DFT (r2SCAN) gives tetragonal Cu<sub>2</sub>BeSiS<sub>4</sub> in I-4 a density of 3.67 g/cm³, an energy above competing phases of -14 meV/atom and a cohesive energy of 4.25 eV/atom.
hybrid DFT (HSE06) predicts that zinc blende GaAs in F-43m has a net moment of 0.00 μB/atom.
DFT (PBEsol) gives hexagonal Pd<sub>4</sub>SbAs<sub>3</sub> in P-6m2 a shear modulus of 25 GPa and a Young's modulus of 70 GPa.
G0W0 from r²SCAN (with r²SCAN's spin-orbit coupling added) gives orthorhombic Sr<sub>2</sub>CdBiAs in Cmc2<sub>1</sub> a computed least direct gap by G0W0 with spin-orbit coupling of 0.65 eV and a computed excess of the least direct gap over the band gap by G0W0 with spin-orbit coupling of 0.00 eV.
perturbation theory (r²SCAN) gives PbPtS in P213 (temperature: 600, bands: hse06, carriers: holes, doping: 19) an electronic permittivity, as AMSET was given it of 31.7.
DFT (r2SCAN) gives trigonal LiYZnAs<sub>2</sub> in P3m1 an electronic permittivity by r2SCAN of 12.31.
rev-vdW-DF2 gives trigonal Ti<sub>3</sub>S<sub>4</sub> in P-3m1 a volume of 16.4 Å³/atom.
DFT (r2SCAN) predicts that trigonal SrCa<sub>3</sub>Al<sub>3</sub>Si<sub>5</sub> in P3m1 has an energy of formation of -0.43 eV/atom.
r²SCAN with independent particles and G0W0's gap, where absorption reaches 1 per μm predicts that Ta2O3Br3 in Pmmm (gap: G0W0, wavelength: 589, thickness: 500) (remark: by direct transitions alone, 0.12 eV above the indirect gap) has a photon energy at which absorption reaches 1 per μm of 2.45 eV.
r²SCAN+U gives triclinic Ba<sub>8</sub>Fe<sub>7</sub>GaSi<sub>4</sub>O<sub>28</sub> in P1 a density of 4.72 g/cm³ and an energy above competing phases of 18 meV/atom.
Measurements on SiSe2 (Ibam) find a volume of 28.28 Å³/atom (diffraction). hybrid DFT (HSE06) predicts that SiSe2 in I-4 has a volume of 37.8 Å³/atom.
DFT (r2SCAN) predicts that trigonal Ti<sub>2</sub>Mo<sub>9</sub>Tc in P-3m1 (spin-orbit: if heavy) has a phonon-limited resistivity at 300 K along the best direction in r2SCAN, with any correction for spin-orbit coupling of 6.90 μΩ cm, a ratio of the highest to the lowest resistivity by direction in r2SCAN, with any correction for spin-orbit coupling of 1.18, a phonon-limited resistivity at 77 K by Ziman's formula of 0.75 μΩ cm, a rise of the phonon-limited resistivity with temperature at 300 K in r2SCAN, with any correction for spin-orbit coupling of 0.385 % per K, a Drude lifetime of the electrons at 300 K in r2SCAN, with any correction for spin-orbit coupling of 17.3 fs and a plasma energy in r2SCAN, with any correction for spin-orbit coupling of 6.25 eV.
DFT (r2SCAN) gives tetragonal Ba<sub>2</sub>OsIr<sub>3</sub>B<sub>4</sub> in P-4m2 an energy of formation of -0.52 eV/atom.
DFT (r2SCAN) gives tetragonal ordered In0.25Ga0.25Al0.5Sb in P-42m an electronic permittivity by r2SCAN of 12.25.
HSEsol, of the electrons alone, at long wavelengths gives monoclinic HgBe<sub>3</sub>Te<sub>4</sub> in C2 a birefringence of 0.027 and a refractive index of 2.795.
DFT (r2SCAN) predicts that tetragonal GeSi<sub>4</sub>Se<sub>4</sub>S<sub>2</sub> in I-4m2 has an energy of formation of -0.45 eV/atom.
DFT (r2SCAN) gives the (01-12) surface of Ac2O3 in P-3m1 a surface energy of 0.82 J/m2.
DFT (r2SCAN) predicts that trigonal SiB<sub>2</sub>O<sub>5</sub> in P3<sub>1</sub>21 has an energy of formation of -2.71 eV/atom.
In the lab, BeO (P63mc) shows a band gap of 10.6 eV. DD-RSH-CAM predicts that α-BeO has a computed band gap of 11.71 eV.
DFT (r2SCAN) gives orthorhombic CsY<sub>2</sub>Ag<sub>3</sub>Te<sub>5</sub> in Cmcm a shear modulus of 19 GPa and a Young's modulus of 47 GPa.
Boltzmann equation in PET-MAD, on a structure that the potential relaxed and DFT didn't predicts that rhombohedral MgZnTeSe in R3m (temperature: 300) has a mean lattice thermal conductivity at 300 K by the Boltzmann equation in a learned potential of 15.10 W/(m K), a lattice thermal conductivity in its best direction at 300 K by the Boltzmann equation in a learned potential of 16.32 W/(m K), a lattice thermal conductivity in its worst direction at 300 K by the Boltzmann equation in a learned potential of 12.67 W/(m K), a ratio of the best direction's lattice thermal conductivity to the worst's at 300 K by the Boltzmann equation in a learned potential of 1.29, a mean lattice thermal conductivity with one isotope of each element at 300 K by the Boltzmann equation in a learned potential of 15.96 W/(m K) and a mean width of the phonons, as a share of their frequency, at 300 K by the Boltzmann equation in a learned potential of 0.77 %.
DFT (r2SCAN) predicts that rhombohedral ZnGaBO<sub>4</sub> in R3 has a density of 4.69 g/cm³, an energy above competing phases of 73 meV/atom and a cohesive energy of 5.23 eV/atom.
DFT (r2SCAN) predicts that tetragonal Zr<sub>5</sub>Cu<sub>4</sub> in I4/mmm has a root-mean-square Fermi velocity of 3.44 10⁵ m/s, a plasma frequency along a of 3.76 eV, a plasma frequency along b of 3.76 eV and a plasma frequency along c of 1.21 eV.
r²SCAN+U gives monoclinic Na<sub>3</sub>CaFe<sub>2</sub>(PO<sub>4</sub>)<sub>3</sub> in C2/c a bulk modulus of 91 GPa.
Boltzmann transport at a constant relaxation time (r²SCAN's bands fitted to HSE06's, with spin-orbit coupling) predicts that monoclinic Hf<sub>2</sub>TeSe<sub>2</sub>S in P2/m (temperature: 300, bands: hse06, doping: 20) has a Seebeck coefficient with 10²⁰ holes per cm³ at 300 K from the bands alone of 81 μV/K, a conductivity mass with 10²⁰ holes per cm³ at 300 K of 0.23 mₑ, a complexity factor with 10²⁰ holes per cm³ at 300 K of 4.4, a peak power factor with holes at 300 K for 10 fs of 10.7 μW/(cm K²), a peak power factor with holes at 300 K for 10 fs along the best axis of 29.0 μW/(cm K²) and a ratio of the best axis's peak power factor with holes at 300 K to the worst axis's at that doping of 549.8.
hybrid DFT (HSE06) predicts that triclinic KCN<sub>3</sub> in P1 has an energy of formation of -0.15 eV/atom.
hybrid DFT (HSE06) predicts that tetragonal FeBeGe in I4mm has a computed least direct gap of 1.87 eV.
DFT (r2SCAN) gives trigonal SrAs<sub>2</sub>O<sub>6</sub> in P-31m a shear modulus of 66 GPa and a Young's modulus of 168 GPa.
DFT (r2SCAN) gives triclinic Sr<sub>3</sub>Zr<sub>2</sub>Ti(BO<sub>3</sub>)<sub>6</sub> in P-1 a net moment of 0.00 μB/atom.
DFT (r2SCAN) gives tetragonal ThGeO<sub>4</sub> in I4<sub>1</sub>/amd a net moment of 0.00 μB/atom.
DFT (r2SCAN) predicts that the (20-1) surface of Ta2W3Si10 in C2/m has a work function of 4.39 eV.
r²SCAN+rVV10 predicts that trigonal Ge<sub>3</sub>TeSe<sub>2</sub> in P-3m1 has a volume of 25.2 Å³/atom.